In2GaAsN4 (space group I-4); DFT-PBE (remark: doubtful: the gap is so narrow that the bands may be crossed or inverted); calculated Eg 0.1 eV
ZnSe (space group P4/nmm); PBEsol+D3(BJ); calculated Eg 1.3 eV [measured: ZnSe (F-43m): band gap 2.7 eV (bulk)]
GeTiO4 (space group F-43m); WC; calculated Eg 4.4 eV
CsPbCl2I (space group Pmmm); HSE06@PBE; calculated Eg 3.4 eV
HfSnS₄ (space group P3̄m1, trigonal); PBE+D3(BJ); calculated Eg 0.9 eV
SiGe (space group I-4m2), +1% uniaxial strain along [110]; HSE06@PBE; calculated Eg 1.0 eV [measured: Si0.5Ge0.5 (alloy, amorphous): optical gap 1.43 eV (film, hydrogenated a-Si,Ge:H, about 50 at.% Ge, magnetron sputtered, Tauc plot)]
WMoRu₆ (space group P6̄m2, hexagonal), +3% biaxial strain in the (0001) plane, other dimensions held; DFT (LDA); calculated Eg 0.0 eV
ZrHfO₄ (space group Cmmm, orthorhombic); rSCAN; calculated Eg 4.2 eV
Ba₄ZrSn₃O₁₂ (space group Im3̄m, cubic); DFT-PBE; calculated Eg 2.2 eV
Ag₇Cd (space group Cmmm, orthorhombic), -2% biaxial strain in the (010) plane; DFT (LDA); calculated Eg 0.0 eV
AgGeF₆ (space group P1̄, triclinic); DFT-r2SCAN; calculated Eg 0.0 eV
LiScAuSn (space group F4̄3m, cubic); r2SCAN+rVV10; calculated Eg 0.0 eV
Ga₄TeSe₃ (space group P3m1, trigonal); r2SCAN+D3(BJ); calculated Eg 1.0 eV
HfTe5 (space group Cmcm); DFT-HSE06 (remark: doubtful: the step to a band edge, which was taken from another method's bands, may not hold here); calculated Eg 0.0 eV [measured: band gap 0.03 eV (single crystal, Arrhenius fit of resistivity)]
alpha-quartz GeO₂; HSE06+D3(BJ); calculated Eg 5.3 eV [measured: band gap 6.6 eV (hexagonal, quartz type)]
In₃GaSe₄ (space group P3m1, trigonal); HSE06@PBE; calculated Eg 1.0 eV